First-principles data

ordered MgGeP1.5As0.5 in Pm, monoclinic, uniaxial strain ∥ [001]: -3% | r²SCAN | cell length a 6.815 Å | lattice parameter b 8.234 Å | c 6.682 Å | crystal density 3.321 g/cm3 | average nearest-neighbor distance ⟨dNN⟩ 2.361 Å | distance from germanium to the closest atom in its first coordination shell 2.223 Å
Ga5Al2P4Sb3 in R3m, +2.4% biaxial strain in the (10-10) plane | r²SCAN | cell length a 4.054 Å | c 71.83 Å | crystal density 4.268 g/cm3 | average nearest-neighbor distance ⟨dNN⟩ 2.461 Å | distance from antimony to the closest atom in its first coordination shell 2.589 Å | longest Sb bond length in the first coordination shell 2.712 Å
CrV2CN2 in Fmmm, orthorhombic, -0.5% equibiaxial strain in (001) | PBEsol | cell length a 4.044 Å | lattice parameter b 4.047 Å | c 12.38 Å | crystal density 6.353 g/cm3 | average nearest-neighbor distance ⟨dNN⟩ 1.973 Å | distance from vanadium to the closest atom in its first coordination shell 1.919 Å
SnGe4C in Cm, -1.5% uniaxial strain along [001] | r²SCAN | cell length a 12.83 Å | lattice parameter b 3.841 Å | c 5.411 Å | crystal density 5.761 g/cm3 | average nearest-neighbor distance ⟨dNN⟩ 2.204 Å | distance from carbon to the closest atom in its first coordination shell 1.988 Å
Ta3Cu5 in P4/mmm, tetragonal, +1.6% equibiaxial strain in (001) | r²SCAN | cell length a 2.812 Å | c 14.28 Å | crystal density 12.66 g/cm3 | average nearest-neighbor distance ⟨dNN⟩ 2.610 Å | distance from tantalum to the closest atom in its first coordination shell 2.735 Å | longest Ta bond length in the first coordination shell 2.812 Å
KFeSe2 in C2/c, monoclinic | PBEsol | cell length a 7.116 Å | lattice parameter b 11.52 Å | c 5.421 Å | crystal density 4.097 g/cm3 | average nearest-neighbor distance ⟨dNN⟩ 2.565 Å | β (conventional cell) 112.7 °
NbV5 in P-3m1, trigonal | r²SCAN | cell length a 4.307 Å | c 5.266 Å | crystal density 6.822 g/cm3 | average nearest-neighbor distance ⟨dNN⟩ 2.556 Å | distance from niobium to the closest atom in its first coordination shell 2.633 Å | longest Nb bond length in the first coordination shell 2.652 Å
Sn2PtSe6 in C2/m, monoclinic, -2% equibiaxial strain in (001) | r2SCAN+rVV10 | cell length a 13.45 Å | lattice parameter b 3.723 Å | c 8.958 Å | crystal density 6.899 g/cm3 | average nearest-neighbor distance ⟨dNN⟩ 2.595 Å | distance from tin to the closest atom in its first coordination shell 2.684 Å
MnNi5Ga4 in P4/mmm, tetragonal, external pressure of 5 GPa | r²SCAN | cell length a 2.879 Å | c 14.12 Å | crystal density 8.905 g/cm3 | average nearest-neighbor distance ⟨dNN⟩ 2.469 Å | distance from nickel to the closest atom in its first coordination shell 2.455 Å | longest Ni bond length in the first coordination shell 2.910 Å
AlCrRh4Ga2 in P4/mmm, tetragonal, external pressure of 9 GPa | PBEsol | cell length a 4.166 Å | c 5.901 Å | crystal density 10.21 g/cm3 | average nearest-neighbor distance ⟨dNN⟩ 2.547 Å | distance from aluminum to the closest atom in its first coordination shell 2.542 Å | longest Al bond length in the first coordination shell 2.542 Å
Sr2TaNO3 in Immm, orthorhombic, external pressure of 6 GPa | HSE06 | cell length a 3.957 Å | lattice parameter b 4.007 Å | c 12.48 Å | crystal density 7.021 g/cm3 | average nearest-neighbor distance ⟨dNN⟩ 2.115 Å | distance from strontium to the closest atom in its first coordination shell 2.406 Å
ilmenite-type MgGeO3 in R-3, -0.5% uniaxial strain along [1-100] | HSE06 | cell length a 4.920 Å | c 13.75 Å | crystal density 4.992 g/cm3 | average nearest-neighbor distance ⟨dNN⟩ 1.888 Å | distance from oxygen to the closest atom in its first coordination shell 1.855 Å | longest O bond length in the first coordination shell 2.179 Å [experiment: unstrained MgGeO3 (R-3): a = 4.937, c = 13.741 Å (298 K, X-ray powder diffraction); unstrained MgGeO3 (ilmenite, R-3): density = 4.97 g/cm³]
CsBrF6 in R-3m, rhombohedral | HSE06 | cell length a 5.861 Å | c 16.04 Å | crystal density 3.412 g/cm3 | average nearest-neighbor distance ⟨dNN⟩ 2.048 Å | distance from cesium to the closest atom in its first coordination shell 3.340 Å | longest Cs bond length in the first coordination shell 3.340 Å
LaOs4As12 in Im-3 | r²SCAN | cell length a 8.578 Å | crystal density 9.464 g/cm3 | average nearest-neighbor distance ⟨dNN⟩ 2.508 Å | distance from osmium to the closest atom in its first coordination shell 2.462 Å | longest Os bond length in the first coordination shell 2.462 Å [experiment: a = 8.544 Å]
ordered In0.625Ga0.375Te in Pm, monoclinic, +1.5% equibiaxial strain in (001) | PBEsol | cell length a 4.469 Å | lattice parameter b 4.380 Å | c 23.24 Å | crystal density 6.585 g/cm3 | average nearest-neighbor distance ⟨dNN⟩ 2.801 Å | distance from tellurium to the closest atom in its first coordination shell 2.699 Å
Mg2Be2ZnTe5 in R3m, rhombohedral | r²SCAN | cell length a 3.991 Å | c 49.99 Å | crystal density 5.564 g/cm3 | average nearest-neighbor distance ⟨dNN⟩ 2.792 Å | distance from magnesium to the closest atom in its first coordination shell 2.909 Å | longest Mg bond length in the first coordination shell 2.975 Å